Ga$_2$S$_2$Te (I4$_1$md) / PET-OMat-S (machine-learned potential) / volume 27.0 Å³ per atom
SnAu$_6$Pd (P$\bar{6}$m2), antimony substitutional on tin, 1 of 6 replaced / r2SCAN+rVV10 / substitution energy 0.52 eV
Pd$_4$TaMg$_3$ (P4/mmm) / DFT-PBEsol / bulk modulus 126 GPa
CaH4Pt(110) surface (Immm), t_film = 12.0 Å / DFT (LDA) / electron affinity 4.20 eV
PtCo$_2$Fe$_3$ (P$\bar{3}$m1), (10$\bar{1}$0) face, slab thickness = 7.0 Å / PBEsol+DMFT / largest lasting moment of a d shell in the paramagnet 2.750 μB / largest instantaneous moment of a d shell 2.898 μB
Al$_2$Ir$_2$La (P4/nmm), (100) face, slab thickness = 12.8 Å / r2SCAN+D3(BJ) / work function 3.92 eV
Ir3Rh, (111) film, about 9 Å thick / DFT-PBEsol / lattice constant a 5.398 Å / mean distance to the nearest neighbour 2.665 Å / height between the outermost atoms 6.508 Å
Zr5Sc3Fe2Co6 (C2) / DFT-r2SCAN / density of states within about 0.4 eV of the Fermi level 0.523 states/eV per atom / spin polarisation near the Fermi level 16.48 % / largest spin moment on one atom 1.279 μB / energy of mixing from Sc4FeCo3 and Zr4FeCo3 in the I4/mmm structure -47.00 meV/atom
Zn$_4$Ag$_8$Ca (C2/m) / DFT-PBEsol / density of states within about 0.4 eV of the Fermi level 0.342 states/eV per atom
Sc6Pd5In (C2/m), neutral Sc vacancy (next to 1 In, 7 Pd and 6 Sc), 24-atom cell / DFT-r2SCAN / mean outward shift of the defect site's first shell of neighbours 0.039 Å / largest shift of a host atom 0.585 Å
Pd7SnP2 (Fmmm), (110) surface, 7.9 Å film / r2SCAN+D3(BJ) / density of states within about 0.2 eV of the Fermi level 0.394 states/eV per atom
AlVF$_5$ (Immm) / DFT-HSE06 / largest spin moment on one atom 2.426 μB
La5NS4 (R-3m) / r2SCAN+D3(BJ) / formation energy -2.33 eV per atom
Sr2GeO4 (Fddd), (010) surface, 7.8 Å film / r2SCAN+D3(BJ)-ATM / theoretical smallest direct gap 3.029 eV
Hf2VSnS8 (P2/m), neutral S vacancy (next to 1 Hf and 2 V), 36-atom cell, from the pure elements / SevenNet-0+D3(BJ) (machine-learned potential) / formation energy 1.65 eV
delafossite InAgO$_2$ / PBE0 / theoretical widest gap near the Fermi level 2.338 eV / theoretical gap between filled and empty levels 2.338 eV [measured: band gap = 2.05 eV (3-layer polytype, powder, diffuse reflectance)]
Zn$_3$Ta (P4/mmm), gallium substitutional on zinc (next to 4 Ta and 8 Zn), 1 of 24 replaced / DFT-HSE06 / density of states within about 0.4 eV of the Fermi level 0.227 states/eV per atom
CaBa$_2$GeTe$_4$ (P2/m) / DFT-PBEsol / theoretical band gap 1.36 eV
Cd5S3Se2 (Cm), P substituting for S (site 1 of 2), 1 in 9 / DFT-HSE06 / theoretical widest gap near the Fermi level 1.268 eV / theoretical gap between filled and empty levels 0.000 eV
Ti$_6$As$_2$O (C2/m) / WC / volume 14.4 Å³ per atom
In$_5$NiRh$_4$ (P4/mmm) / MACE-MPA-0 (machine-learned potential) (remark: without LO-TO splitting) / highest zone-center phonon frequency 175 cm⁻¹
Tl$_4$Sc$_2$InLuSe$_8$ (C2/m) / TM (remark: doubtful: it includes the strain energy of another functional's geometry) / energy of mixing from LuScTl2Se4 and InScTl2Se4 in the P2/m structure 5.745 meV/atom
Hf$_2$ScCaN$_4$ (Imma), (110) face, slab thickness = 6.9 Å / PET-MAD-S 1.6 (machine-learned potential) / surface energy 1.32 J/m²
D03 YMg$_3$, neutral missing magnesium atom (next to 8 Mg), 32-site supercell, μ_Y at the Y-rich limit / DFT-r2SCAN (remark: doubtful) / formation energy 1.78 eV
SnNbTi$_2$ (P4/mmm), tantalum substitutional on titanium, 1 of 16 replaced / DFT-r2SCAN / density of states within about 0.4 eV of the Fermi level 0.785 states/eV per atom
CrMoTa$_4$ (P4/mmm), (110) face, slab thickness = 4.5 Å / r2SCAN+rVV10 / work function 4.69 eV
In$_3$Ni$_7$ (C2/m), (010) face, slab thickness = 7.6 Å / r2SCAN-L / theoretical band gap 0.00 eV
LiNaTe (Pnma), (010) face, slab thickness = 6.8 Å / DFT-r2SCAN / electron affinity 2.35 eV
VMoN2 (Pmm2) / DFT-PBEsol / volume 9.2 Å³ per atom
CdFr$_2$Te$_2$ (Ibam), indium substitutional on cadmium, 1 of 6 replaced / DFT-r2SCAN / substitution energy 0.85 eV
Nb2PtAl3 (P63/mmc) / DFT-r2SCAN / volume 15.6 Å³ per atom
TiPdAu2 (Pmmn), (100) surface, 4.7 Å film / WC / density of states within about 0.2 eV of the Fermi level 0.663 states/eV per atom